| Crystal | Space group | System | measured | Theory | Remark | Result |
|---|---|---|---|---|---|---|
| N₂VW | P3̄m1 | - | - | PET-OMat-S (machine-learned potential) | without LO-TO splitting | ω_max(Γ) 576 1/cm |
| CuPt-type As₂GaIn | - | +1% equibiaxial strain in (0001) | - | MACE-MPA-0 (machine-learned potential) | - | total energy per atom referenced to zero strain 1.769 meV/atom; half-trace of the in-plane stress tensor (compression negative) 1.041 GPa |
| B₆Cr₂Y | Immm | - | - | PBEsol | - | electronic DOS in a window of about ±0.2 eV centered on the Fermi energy 0.422 states/eV per atom |
| Be₁₂Mn | I4/mmm | - | - | PBEsol | - | net magnetic moment μ 0.10 μB per atom |
| BiCoS₃ | P4mm | +2% strain applied along the [001] axis | - | PBE | - | electronic DOS in a window of about ±0.2 eV centered on the Fermi energy 0.756 states/eV per atom |
| Si₃Sn | P4̄m2 | -0.8% equibiaxial strain in (001) | - | HSE06@PBE | - | calculated electronic band gap 0.67 eV |
| Mg₄S₃Te | Pm | - | - | PBE0@PBE | - | calculated electronic band gap 3.60 eV |
| scheelite-type samarium(III) arsenate | - | -2.4% strain applied along the [100] axis | - | PBEsol | - | lattice parameter c 11.38 Å; crystal density 6.590 g/cm3; nearest-neighbor distance averaged over all atoms 1.830 Å; minimum first-shell distance around O 1.716 Å; longest O bond length in the first coordination shell 1.721 Å; avg. transverse strain ε_T 0.936 % |
| Co2PtPd | Pmmm | -1.5% biaxial strain in the (001) plane | - | EAM (force field) | - | half-trace of the in-plane stress tensor (compression negative) -4.532 GPa |
| EuGe₄Ni₂ | Fddd | - | - | PBE+U | - | net magnetic moment μ 1.01 μB per atom |
| Ge₂SnTe₃ | I4/mmm | - | - | r2SCAN | - | calculated electronic band gap 0.00 eV |
| AlN₄Y₃ | R3̄m | - | - | r2SCAN | - | crystal density 5.562 g/cm3; nearest-neighbor distance averaged over all atoms 2.334 Å; cell length a 3.343 Å; lattice parameter c 32.36 Å; average distance from the Y site to its 6 nearest neighbors 2.401 Å |
| 3R-cuprous aluminate | - | - | volume 10.04 Å³/atom (diffraction) | MACE-MPA-0 (machine-learned potential) | - | average volume per atom 10.3 Å³ per atom |
| HgS₂Zn | P6₃mc | - | - | PBE | - | average electron effective mass 0.07 m_0 |
| VMo3STe7 | P3m1 | - | - | r2SCAN+rVV10 | doubtful: it includes the strain energy of another functional's geometry | formation energy -0.38 eV/atom |
| CdZnSi2O6 | R3 | +1% uniaxial strain along [1-100] | - | PBEsol | - | average volume per atom 9.8 Å³ per atom |